Calculated properties

Calculations on CdPbS$_{2}$ (space group No. 8) (-2.25% [001] uniaxial strain) with PET-OMat-S (machine-learned potential) yield an energy relative to the unstrained cell of 2.180 meV/atom and a uniaxial stress, positive in tension of -1.320 GPa.
With EAM (force field), we obtain for Al$_{10}$CoMo (space group No. 148) (remark: doubtful: it relaxed to a cell whose proportions differ from the given one's by over 8%) a shear modulus (Hill average) of 28.44 GPa, a Young's modulus (Hill average) of 75.95 GPa, an elastic constant C11 of 131.5 GPa, an elastic constant C12 of 65.12 GPa, an elastic constant C13 of 48.76 GPa and an elastic constant C33 of 110.5 GPa.
With PBEsol, we obtain for nickel cobalt sulfide (space group No. 227) (-1.2% (110) biaxial strain) a density of 5.278 g/cm³, a mean distance to the nearest neighbour of 2.148 Å, a shortest distance from S to its first shell of neighbours of 2.124 Å, a longest distance from S to its first shell of neighbours of 2.219 Å and a strain normal to the (110) plane of 1.054 %.
Calculations on Ga2TeSe (space group P-6m2) (at 8 GPa) with PBE+D3(BJ) yield a volume of 23.2 Å³ per atom.
With HSE06@PBE, we obtain for hexagonal Na3Sb (space group P63/mmc) (at 4 GPa) a computed band gap of 1.48 eV. Experiment gives Na3Sb (hexagonal, P63/mmc) a band gap of 1.1 eV (n-type photocathode).
With r2SCAN, we obtain for vanadium dioxide (space group No. 139) a magnetic moment of 0.33 μB per atom.
With r2SCAN, we obtain for nickel monoaluminide (space group No. 12) (-1% (010) biaxial strain) a volume of 12.1 Å³ per atom. In the lab, unstrained NiAl (Pm-3m) shows a volume of 11.96 Å³/atom (diffraction).
With PBEsol, we obtain for CoHfSi$_{2}$ (space group No. 47) a volume of 13.6 Å³ per atom.
With PBEsol, we obtain for cubic yttria (space group No. 206) a volume of 14.7 Å³ per atom. Experimentally, Y2O3 (Ia-3) has a volume of 15.07 Å³/atom (298 K, diffraction).
With PBEsol, we obtain for BaO$_{2}$Pb (space group No. 166) (remark: doubtful) a lattice constant a of 3.900 Å.
With PBE+D3(BJ), we obtain for Bi2TeI (space group R-3m) (+1.5% biaxial strain in the (0001) plane) a lattice constant a of 4.461 Å, a lattice constant c of 51.53 Å, a density of 7.544 g/cm³, a mean distance to the nearest neighbour of 3.119 Å, a shortest distance from I to its first shell of neighbours of 3.288 Å and a longest distance from I to its first shell of neighbours of 3.288 Å. In experiments on unstrained Bi2TeI (R-3m), a = 4.38 Å (XRD).
With r2SCAN, we obtain for AsNb$_{2}$P$_{3}$Ta$_{2}$ (space group No. 5) (-2% [100] uniaxial strain) a volume of 16.1 Å³ per atom.
With PBE, we obtain for Ba$_{3}$O$_{9}$SnTi$_{2}$ (space group No. 123) a lowest optical phonon at the zone centre (negative if imaginary) of -273.9 cm⁻¹.
Calculations on lithium niobate (space group No. 12) with HSE06@PBE yield a computed band gap of 5.60 eV. When LiNbO3 (R3c) is measured, the optical gap is 3.78 eV (single crystal, indirect, non-reduced crystal, optical absorption).
With PBE, we obtain for AsB$_{2}$Sb (space group No. 115) a formation energy of 0.23 eV per atom.
Calculations on MoTi (space group No. 74) with PBE yield a volume of 16.1 Å³ per atom.
Calculations on Ag$_{8}$AlCu$_{7}$ (space group No. 156) with PET-OMat-S (machine-learned potential) yield a volume of 15.2 Å³ per atom.
Calculations on Hf$_{2}$N$_{8}$Si$_{3}$Zr (space group No. 1) (-2% (010) biaxial strain) with optB88-vdW yield an electron effective mass of 1.17 electron masses.
Calculations on a 2D form of BrNZn$_{2}$ (biaxially strained in plane by +1%) with HSE06@PBE yield a computed band gap of 1.79 eV.
With PBEsol, we obtain for AlGa$_{3}$P$_{4}$ (space group No. 215) (+1.2% (001) biaxial strain) a volume of 20.4 Å³ per atom.
Calculations on Al$_{2}$PSb (space group No. 160) (+1.6% equibiaxial strain in (0001), other strain components zero) with PBE (remark: without LO-TO splitting) yield a highest zone-center phonon of 395 cm⁻¹.
Calculations on Cs$_{2}$F$_{6}$InNa (space group No. 225) with LDA yield a volume of 16.2 Å³ per atom. In experiments on it, the volume is 17.65 Å³/atom (diffraction).
Calculations on CaCd2As2 (space group P-3m1) (+1.5% biaxial strain in the (0001) plane) with WC yield an energy relative to the unstrained cell of 4.183 meV/atom and a mean in-plane stress, positive in tension of 1.839 GPa.
With PBE, we obtain for BiNb$_{2}$S$_{4}$Sb (space group No. 164) (-1% (0001) biaxial strain) a lattice constant a of 3.352 Å, a lattice constant c of 17.48 Å, a density of 6.295 g/cm³, a mean distance to the nearest neighbour of 2.564 Å, a shortest distance from Sb to its first shell of neighbours of 2.773 Å and a longest distance from Sb to its first shell of neighbours of 2.773 Å.
With PET-OMat-S (machine-learned potential), we obtain for CoFeLa$_{2}$Si$_{2}$ (space group No. 115) (-0.75% (001) biaxial strain) a volume of 19.7 Å³ per atom.
Calculations on GaPbTi$_{6}$ (space group No. 187) (uniaxial [11$\bar{2}$0] strain of +3%, laterally clamped) with r2SCAN (remark: doubtful) yield a density of states within about 0.2 eV of the Fermi level of 0.790 states/eV per atom.
With LDA, we obtain for NbO$_{8}$Ti$_{3}$ (space group No. 10) (remark: doubtful) a density of states within about 0.4 eV of the Fermi level of 0.339 states/eV per atom.
Calculations on Nb$_{3}$P$_{4}$Ta (space group No. 25) (+1.2% (010) biaxial strain) with PBEsol (remark: doubtful: the k-mesh, or the interpolation on it, may be too coarse) yield a density of states within about 0.2 eV of the Fermi level of 0.125 states/eV per atom.
With PBEsol, we obtain for neodymium oxybromide (space group No. 129) (remark: not the ground state) a largest spin moment on one atom of 2.863 μB.
With PBE, we obtain for BiMg$_{2}$Rb$_{2}$Sb (space group No. 99) a lattice constant a of 4.964 Å, a lattice constant c of 8.737 Å, a density of 4.244 g/cm³, a mean distance to the nearest neighbour of 3.244 Å, a shortest distance from Sb to its first shell of neighbours of 2.972 Å and a longest distance from Sb to its first shell of neighbours of 2.972 Å.
With PBEsol, we obtain for InNO$_{3}$ (space group No. 160) a volume of 16.2 Å³ per atom.
Calculations on Ni6TaGeSi (space group P-6) with PW91 yield a formation energy of -0.26 eV per atom.